C2H6AlBr3Te (Pbcm): calculated and measured properties

Volume. Experiment gives 18.13 Å³/atom (100 K, diffraction). Calculations give 17.63 Å³/atom with r2SCAN+rVV10.